DFT results

As measured, HfO2 (monoclinic, P21/c) has a band gap of 6.0 eV (approximate).
Q: What does HISS+SOC give for HfO2 (space group Pmn21)?
A: The calculated E_gap is 6.29 eV.

Q: What does DFT-LDA give for SrTaF₇ (space group No. 11)?
A: The calculated E_gap is 5.57 eV.

In experiments on CdO (phase not stated), the band gap is 0.84 eV (100 K, indirect, thermoreflectance).
Q: What does TPSS give for wurtzite CdO (space group P63mc)?
A: The calculated E_gap is 0.00 eV.

Q: What does hybrid DFT (HSE06) give for LiAgRuH₆ (space group No. 187)?
A: The calculated E_gap is 0.00 eV.

Task: estimate the SCAN+rVV10 result for GaAl2BP4 (space group R3m).
Answer: calculated E_gap 1.31 eV

Q: What does hybrid DFT (HSE06) give for ZnNi₂Ga (space group No. 123) (remark: doubtful: it relaxed to a cell whose proportions differ from the given one's by over 8%)?
A: The calculated E_gap is 0.00 eV.

Q: What does evGW0@r2SCAN give for CaMg₂In₂N₄ (space group No. 8)?
A: The calculated E_gap is 1.57 eV.

Task: estimate the hybrid DFT (HSE06) result for TiCu₃Zn₄ (space group No. 123).
Answer: calculated E_gap 0.00 eV

Task: estimate the hybrid DFT (HSE06) result for MgSn3 (space group I4/mmm).
Answer: calculated E_gap 0.00 eV

Q: What does HISS give for L12 TaIr₃ (space group No. 221)?
A: The calculated E_gap is 0.00 eV.

Task: estimate the optB88-vdW result for TaSn₃S₅Se₃ (space group No. 6).
Answer: calculated E_gap 0.00 eV

Q: What does HSEsol give for TaAu (space group Cmmm)?
A: The calculated E_gap is 0.00 eV.

When unstrained SnO2 (P42/mnm) is measured, the band gap is 3.6 eV (300 K, optical).
Task: estimate the DFT (PBEsol) result for cassiterite (SnO₂) (+4.5% shear deformation between [100] and [001]).
Answer: calculated E_gap 0.82 eV

Task: estimate the vdW-DF-C09 result for Hg₃Se₂Te (space group No. 8).
Answer: calculated E_gap 0.00 eV

When unstrained Ca3Ti2O7 (Cmc21) is measured, the band gap is 3.94 eV (single crystal, 300 K, optical absorption).
Q: What does DFT (PBEsol) give for Ca₃Ti₂O₇ (space group No. 139) (at the lattice parameters of Sr₃Ti₂O₇)?
A: The calculated E_gap is 1.85 eV.

Experiment gives SiSe2 (phase not stated) at ambient pressure a band gap of 2.4 eV.
Q: What does vdW-DF-C09 give for SiSe₂ (space group No. 122) (pressure: 6 GPa)?
A: The calculated E_gap is 1.87 eV.